First-principles data

formula & space group & system & method & remark & calculated band gap [eV] & experimental value \\
\hline
Sb4Se3Te3 & C2/m & (010) surface, 4.2 Å film & HSE06 & - & 2.09 & bulk Sb2Se1.5Te1.5 (alloy): optical gap 0.09 eV (optical properties) \\
w-BN & - & (10-10) surface, thickness t = 4.4 Å & non-SCC DFTB+LJ (tight binding) & - & 3.80 & bulk BN (hexagonal, P63/mmc): band gap 5.9 eV \\
In2AlPSb2 & Cm & (010) surface, thickness t = 8.8 Å & PBE+D3(BJ) & - & 1.01 & - \\
ordered Ga0.6Al0.4As & R3m & (11-20) surface, thickness t = 4.1 Å & PBE & - & 1.73 & Ga0.6Al0.4As (alloy, F-43m): band gap 1.92 eV (film, 296 K, band-edge photoluminescence peak energy, composition by AES) \\
SnGeSb4Te8 & C2/m & atomically thin sheet, N = 2 layers & rev-vdW-DF2 & - & 0.36 & - \\
ordered Sn0.5Ge0.5Se & Pmc21 & atomically thin sheet, N = 3 layers & rVV10 & - & 0.51 & - \\
intermetallic LiAu3 & Fmmm & - & LDA & - & 0.00 & - \\
orthorhombic perovskite BaCeO3 & Pnma & (001) surface, thickness t = 12.4 Å & r2SCAN+D4 & - & 2.30 & bulk BaCeO3 (Pnma): band gap 4.1 eV (optical absorption) \\
ordered Cd0.5Zn0.5S & P3m1 & (11-20) surface, thickness t = 3.9 Å & PBE0@PBE & - & 4.49 & - \\
ordered SnS1.5Se0.5 & Cm & - & PBE+D3(BJ) & - & 0.97 & - \\
FeSi-type RuGe & - & - & HSE06 & doubtful: the step to a band edge, which was taken from another method's bands, may not hold here & 0.54 & band gap 0.15 eV (B20 cubic, ceramic, electrical resistivity) \\
indium aluminum gallium arsenide In3Al3Ga2As8 & Pm & - & LDA & - & 0.59 & - \\